First-principles data

| Formula | Space group | Case | Functional | Remark | Result | measured |
|---|---|---|---|---|---|---|
| beta-GaSe | - | free-standing 2D crystal, 2L | MS2 | - | calculated E_gap 1.95 eV | GaSe (P63/mmc): band gap 3.0 eV (film, doped, 2 layers, 77 K, scanning tunnelling spectroscopy) |
| TaSiC2 | No. 156 | neutral C antisite on the Si site (C_Si), relative to the pure elements, supercell of 36 atoms | SevenNet-l3i5 (machine-learned potential) | - | formation enthalpy 3.97 eV | - |
| wurtzite-stannite MnCu2SiS4 | - | - | DFT (LDA) | - | electron effective mass 1.48 m_e | - |
| intermetallic PtAgCu2(110) surface | No. 25 | 6.6 Å thick | DFT-PBEsol | - | E_surf 1.41 J/m^2 | - |
| CuAu-type BiNa | - | - | TPSS | doubtful | density of states within about 0.4 eV of the Fermi energy 0.383 states/eV per atom | - |
| HfZrN2 | P4/mmm | (110) surface, 11.3 Å film | PW91 | - | density of states within about 0.2 eV of the Fermi energy 0.320 states/eV per atom | - |
| intermetallic Co2AlFe | No. 123 | - | DFT (r2SCAN) | - | net spin moment 1.25 μB/atom | Co2AlFe (L2_1, Fm-3m): saturation moment per atom 1.32 μB (4 K) |
| Cs2AgSbI6 | P4/mmm | - | rev-vdW-DF2 | - | calculated E_gap 0.00 eV | - |
| Ni2GeSi | P21/m | - | DFT (r2SCAN) | - | enthalpy of formation -0.37 eV/atom | - |
| GeBi2Te4 | R-3m | Sn substituting for Bi, 1 in 8 | rev-vdW-DF2 | - | length of lattice vector a 4.338 angstrom; length of lattice vector c 41.37 angstrom; average distance from the impurity site to the 6 nearest atoms 3.149 angstrom; volumetric strain based on volume per atom -1.228 % | - |
| indium gallium aluminum arsenide (InGaAlAs3) | No. 186 | - | PBEsol+D3(BJ) | doubtful: it includes the strain energy of another functional's geometry | enthalpy of formation -0.21 eV/atom | - |
| Pb2SeS | P4/mmm | (110) surface, 9.2 Å film | DFT-PBEsol | doubtful: it includes the strain energy of another functional's geometry | E_surf 0.30 J/m^2 | - |
| lithium tantalum niobium oxide (Li2TaNbO6) | No. 146 | Re atom occupying a Ta lattice site (Re_Ta), 1 out of 4 | DFT-PBEsol | doubtful | maximum local spin moment 1.280 μ_B | - |
| In3GaSe4 | Pm | - | MACE-MPA-0+D3(BJ) (machine-learned potential) | - | arithmetic mean of the Voigt and Reuss shear moduli 15.48 GPa; Young's modulus (Voigt–Reuss–Hill average) 39.10 GPa; Hill-averaged Poisson ratio 0.263 | - |
| lanthanum nickel tin silicide (LaNi2SnSi) | No. 107 | (100) slab, 6.4 Å thick | DFT-PBE | - | density of states within about 0.2 eV of the Fermi energy 0.818 states/eV per atom | - |
| GaZnInO4 | R3m | P substituting for O (next to 1 Ga and 3 In), 1 in 16 | DFT-PBEsol | doubtful | total spin moment ms of the cell 0.368 μ_B; maximum local spin moment 0.095 μ_B | - |
| hafnium tantalum carbide (HfTaC2) | No. 166 | (11-20) slab, 6.4 Å thick | DFT (r2SCAN) | - | work function φ 3.69 eV | - |
| GeBiSbTe4 | - | Ga atom occupying a Ge lattice site (Ga_Ge) in a sheet, 1 out of 4 | DFT (LDA) | doubtful | total spin moment ms of the cell 0.000 μ_B; maximum local spin moment 0.000 μ_B | - |
| intermetallic MgLaGa | No. 157 | neutral vacancy on the La sublattice (V_La), relative to the pure elements, supercell of 27 atoms | DFT-PBEsol | - | formation enthalpy 2.97 eV | - |
| indium aluminum oxide (InAlO3) | No. 161 | - | MACE-MPA-0+D3(BJ) (machine-learned potential) | - | arithmetic mean of the Voigt and Reuss shear moduli 95.71 GPa; Young's modulus (Voigt–Reuss–Hill average) 242.5 GPa; stiffness matrix element C11 360.5 GPa; stiffness matrix element C12 156.6 GPa; stiffness matrix element C13 90.46 GPa; stiffness matrix element C33 228.6 GPa | - |
| cesium rubidium magnesium chloride (CsRbMg2Cl6) | No. 187 | - | DFT (r2SCAN) | - | calculated E_gap 5.76 eV | - |
| indium gallium aluminum nitride (InGaAlN3) | No. 8 | - | DFT-PBEsol | - | V/N 12.3 Å^3/atom | - |
| intermetallic AgCuIn4(100) surface | No. 97 | 6.9 Å thick | PBE+D3(BJ) | doubtful: it includes the strain energy of another functional's geometry | E_surf 0.82 J/m^2 | - |
| zinc-blende AlAs | F-43m | - | DFT-PBE | - | highest Γ-point phonon frequency of the simulation cell 378.6 cm-1 | - |